Compound; Space group; System; Functional; Remark; Result; lab value
Ag2Au2SnGeO4; C2; 1 + 1 superlattice; r²SCAN+rVV10; -; computed band gap Eg 1.05 eV; -
Fe1 Mn1 Si1 V1; Pmm2; m/n superlattice, m = 4, n = 4; rMS-RPBEl; doubtful: it includes the strain energy of another functional's geometry; ΔEf -0.26 eV atom⁻¹; -
SmOBr; P4/nmm; -; LDA (VWN); -; magnetic moment 1.67 μ_B/atom; -
B2 Ge1 P1 Ti4; P-6m2; -; LAK; -; electronic DOS in a window of about ±0.4 eV centered on the Fermi energy 0.409 states/eV per atom; -
Mo3Rh; Pm-3n; -; r²SCAN+SOC; -; electronic DOS in a window of about ±0.4 eV centered on the Fermi energy 1.136 states/eV per atom; -
C1 Ga2 N1 Y6; P4/mmm; m/n superlattice, m = 1, n = 1; DFT-HSE06; -; computed band gap Eg 0.00 eV; -
Cu4SnGeS6; P1; 1 + 1 superlattice; PET-OMat-S+D3(BJ) (machine-learned potential); -; "G_VRH 26.99 GPa; E_Hill 72.65 GPa; ω_max(Γ) of the simulation cell 374.6 1/cm; ν_VRH 0.345; isotropic aggregate VP 4.934 km/s; polycrystalline transverse sound velocity 2.397 km/s"; -
ordered Mg0.5Cd0.5Te; P-3m1; m/n superlattice, m = 3, n = 3; DFT-HSE06; doubtful; computed band gap Eg 0.27 eV; -
Y2BiO2; I4/mmm; -; DFT (LDA); -; volume per atom 18.9 Å³ per atom; -
D019 Ti3Sn; P6_3/mmc; -; WC; -; electronic DOS in a window of about ±0.4 eV centered on the Fermi energy 1.254 states/eV per atom; -
Co2 Hf4 Ni1 Pt1; P-1; m/n superlattice, m = 2, n = 2; DFT-PBEsol; -; computed band gap Eg 0.00 eV; -
SnS2; I-42d; -; DFT-PBEsol; -; ΔEf -0.32 eV atom⁻¹; SnS2 (hexagonal, P-3m1): formation enthalpy = -153.6 kJ/mol (298.15 K)
Ir2 Pb3; P-3m1; -; DFT-r2SCAN; -; computed band gap Eg 0.00 eV; -
B1 Cu1 S1 Se1; I2_12_12_1; m/n superlattice, m = 1, n = 1; rSCAN; -; ΔEf -0.31 eV atom⁻¹; -
TaMo2; Fd-3m; -; MS-B86bl; doubtful: it includes the strain energy of another functional's geometry; ΔEf 0.07 eV atom⁻¹; -
Cd2 Pb4 S3 Se3; Pmmm; m/n superlattice, m = 1, n = 1; PET-OMAD-S (machine-learned potential); -; ΔEf -0.51 eV atom⁻¹; -
As1 B2 P1; P-4m2; m/n superlattice, m = 1, n = 1; DD-PBE0; -; median photon energy hν for optical transitions 6.561 eV; -
NdPt2SiGe; I4mm; 1 + 1 superlattice; DFT-r2SCAN; -; ΔEf -0.94 eV atom⁻¹; -
Co1 Pd1 Pt6 Si4; Pm; -; DFT-HSE06; -; computed band gap Eg 0.00 eV; -
Ge1 Pd2 Si1 Ti2; Pmc2_1; m/n superlattice, m = 4, n = 4; optB88-vdW; doubtful: it includes the strain energy of another functional's geometry; ΔEf -0.69 eV atom⁻¹; -
BaAuP; I-4m2; -; DFT-HSE06; doubtful: it includes the strain energy of another functional's geometry; ΔEf -0.89 eV atom⁻¹; -
Ca1 Pt1 Si1; P4/nmm; -; PET-OMat-S (machine-learned potential); -; "elastic stiffness constant C11 95.29 GPa; elastic stiffness constant C12 3.09 GPa; elastic stiffness constant C13 54.19 GPa; elastic stiffness constant C33 85.84 GPa; elastic stiffness constant C44 42.10 GPa; ω_max(Γ) of the simulation cell 271.9 1/cm"; -
Sn2Bi2Te3Se3; Pm; 1 + 1 superlattice; DFT-HSE06; -; computed band gap Eg 0.00 eV; -
Co1 Ni1 Ta4; Cmme; m/n superlattice, m = 1, n = 1; PET-OMat-S (machine-learned potential); -; bulk modulus B0 208 GPa; -
Cd1 Cs1 La1 S3; Cmcm; -; TPSS; -; median photon energy hν for optical transitions 5.938 eV; -
gallium niobate; P2/c; -; DFT-HSE06; -; volume per atom 10.6 Å³ per atom; GaNbO4 (C2): volume = 12.59 Å³/atom (diffraction)
B3 Mo1 V1; Amm2; m/n superlattice, m = 1, n = 1; DFT-r2SCAN; -; electronic DOS in a window of about ±0.4 eV centered on the Fermi energy 0.371 states/eV per atom; -
C4 Fe2 La1 Y1; P1; m/n superlattice, m = 1, n = 1; SevenNet-0 (machine-learned potential); -; "G_VRH 54.69 GPa; E_Hill 146.4 GPa; ω_max(Γ) of the simulation cell 1210 1/cm; ν_VRH 0.338; isotropic aggregate VP 6.033 km/s; polycrystalline transverse sound velocity 2.984 km/s"; -
Ba1 Ni2 Sn2 Sr1; P2_1/m; m/n superlattice, m = 2, n = 2; DFT-PBEsol; -; ΔEf -0.48 eV atom⁻¹; -
Ge1 Li4 Si1 Te6; Pmm2; m/n superlattice, m = 1, n = 1; DFT-r2SCAN; doubtful: the gap is so narrow that the bands may be inverted; orientationally averaged effective hole mass (harmonic average) 0.765 m0; -
Cu4 Pd3 Pt3; P2/c; m/n superlattice, m = 2, n = 2; r²SCAN+D3(BJ)-ATM; -; electronic DOS in a window of about ±0.4 eV centered on the Fermi energy 0.777 states/eV per atom; -
Al2 As1 Ga1 In1 P1 Sb2; P1; m/n superlattice, m = 2, n = 2; DFT-HSE06; -; As–neighbour distance averaged over the 4 closest atoms 2.506 Å; -